{"formula": "HfGeTe4", "sg": "Cm, monoclinic", "xc": "rev-vdW-DF2", "calculated energy band gap [eV]": 0.45, "experimental value": "HfGeTe4 (Cmc21): optical gap 0.6 eV (assuming an indirect gap, at room temperature, from a Tauc plot of absorption)"}